Compound & Space group & Case & Theory & Remark & Result & experiment \\
\hline
rorisite (CaClF) & P4/nmm & - & GW (G0W0@r2SCAN) & - & calculated band gap E$_g$ 9.35 eV & - \\
YCuGa$_3$ & I$\bar{4}$m2 & - & DFT-r2SCAN & - & average volume per atom 17.5 Å^3/atom & - \\
enargite-type Cu$_3$PS$_4$ & - & ISPIN = 1 & DFT-r2SCAN & - & enthalpy of formation -0.37 eV per atom & - \\
spinel CuCr$_2$Se$_4$ & - & - & DFT-r2SCAN & - & highest magnetic moment on any atom 2.86 μ_B; net magnetization 0.44 T; Fermi-level spin polarization magnitude 52 %; ferromagnetic stabilization energy relative to the lowest competing magnetic order 38 meV per magnetic atom & ordered moment = 2.3179 μB (spinel, for Cr, 298 K, B site), saturation moment per atom = 0.706 μB (spinel, 4 K) \\
DyTiGe & P4/nmm & - & DFT-r2SCAN & - & ρ 7.49 g/cc; signed distance to the hull of all other phases (positive above) -51 meV atom⁻¹; density of states at the Fermi level 0.37 per eV per atom & - \\
Sr$_3$CoN$_3$ & P6$_3$/m & - & DFT-r2SCAN & the magnetic order is undecided & magnetic moment per atom 0.00 μ_B/atom & - \\
Fe3Al4 & I4/mmm & - & DFT-r2SCAN & the magnetic order is undecided & highest magnetic moment on any atom 2.41 μ_B; net magnetization 0.55 T; Fermi-level spin polarization magnitude 15 %; ferromagnetic stabilization energy relative to the lowest competing magnetic order 2 meV per magnetic atom & - \\
Nd2Be2GeO7 & P-421m & - & DFT-HSE06 & 4f levels left out & calculated band gap E$_g$ 6.18 eV & - \\
RuLaBa₂O₆ & C2/m & - & DFT-HSE06 & - & calculated minimum direct energy gap 2.55 eV & - \\
Ge$_{26}$SiTe$_{27}$ & Fm$\bar{3}$m & ISPIN = 1 & HSEsol & - & ρ 6.36 g/cc & - \\
Ag$_8$Cu$_8$Zn$_8$Sn$_7$WSe$_{32}$ & I$\bar{4}$ & - & r2SCAN+rVV10 & - & shear modulus 19 GPa; Young's modulus E 53 GPa & - \\
SmGaTe$_2$ & R$\bar{3}$m & - & r2SCAN+rVV10 & 4f moments left out & magnetic moment per atom 0.00 μ_B/atom & - \\
MgHgSi$_2$As$_4$ & I$\bar{4}$2m & - & r2SCAN+rVV10 & - & average volume per atom 23.4 Å^3/atom & - \\
Y$_3$GaO(100) surface & Pnma & - & DFT-r2SCAN & on (100), next to Y & r²SCAN co-adsorption energy of adjacent H$_2$ fragments -2.03 eV & - \\
fluorite-type CuAl$_2$ & - & - & DFT-PBEsol & - & shear modulus 58 GPa; Young's modulus E 148 GPa & CuAl2 (I4/mcm): shear modulus = 41.4 GPa (4.2 K, ultrasonic pulse-echo), Young's modulus = 103 GPa \\
CaRu$_4$Bi$_{12}$ & Im$\bar{3}$ & - & DFT-r2SCAN & - & average volume per atom 27.1 Å^3/atom & - \\
Bi$_2$MoO$_6$ & Cmce & - & DFT-HSE06 & - & calculated band gap E$_g$ 0.91 eV & Bi2MoO6 (orthorhombic Aurivillius, Pca21): band gap = 2.54 eV (powder, UV-vis diffuse reflectance) \\
Al2GeSe & I-42d & - & DFT-r2SCAN & - & magnetic moment per atom 0.00 μ_B/atom & - \\
Ti2CuSi2 & C2/m & - & DFT-r2SCAN & - & compression modulus 158 GPa & - \\
hexagonal Mn5Si3 & P63/mcm & - & DFT-r2SCAN & - & magnetic moment per atom 1.75 μ_B/atom & - \\
Mn$_{16}$SnSi$_{15}$O$_{48}$(10$\bar{1}$) surface & P1 & - & r2SCAN+U & - & surface formation energy 0.88 J/m² & - \\
Hf$_2$Os$_3$Al & R$\bar{3}$m & - & DFT-r2SCAN & - & ρ 16.04 g/cc; signed distance to the hull of all other phases (positive above) 185 meV atom⁻¹; cohesive energy (E$_{coh}$) 7.27 eV per atom; density of states at the Fermi level 0.78 per eV per atom & - \\
HoSbTe$_3$ & R3m & - & r2SCAN+rVV10 & - & ρ 6.73 g/cc; signed distance to the hull of all other phases (positive above) 27 meV atom⁻¹ & - \\
Ag2HgSiSe4 & Pmn21 & - & r2SCAN+rVV10 & - & enthalpy of formation -0.30 eV per atom & - \\
Li$_2$NiO$_3$ & C2/m & - & DFT-HSE06 & - & calculated minimum direct energy gap 3.17 eV & - \\
olivine-type LiMnAsO$_4$(101) surface & - & - & r2SCAN+U & - & ionization potential (IP) 4.95 eV & - \\
SrPtSi$_3$(101) surface & I4mm & - & DFT-r2SCAN & - & surface formation energy 1.07 J/m² & - \\
Li4Hf3S8 & R-3m & - & r2SCAN+rVV10 & - & enthalpy of formation -1.72 eV per atom & - \\
ScPd3Au2 & Cmmm & - & DFT-r2SCAN & - & compression modulus 159 GPa & - \\
Sr10Fe10O27 & Pmm2 & - & DFT-r2SCAN & - & average volume per atom 12.2 Å^3/atom & - \\
Nd4O4Se3 & Amm2 & (100) surface & DFT-r2SCAN & - & r2SCAN E$_{ads}$(H$_2$, molecular) -0.12 eV & - \\
BaSr3Ti4O12 & I4mm & - & derived from the study of a defect (r2SCAN, against HSE06's band edges), and from the study of self-trapping (r2SCAN, with the carrier's self-interaction removed) & - & ΔE for replacing h⁺ with H⁺ -1.02 eV & - \\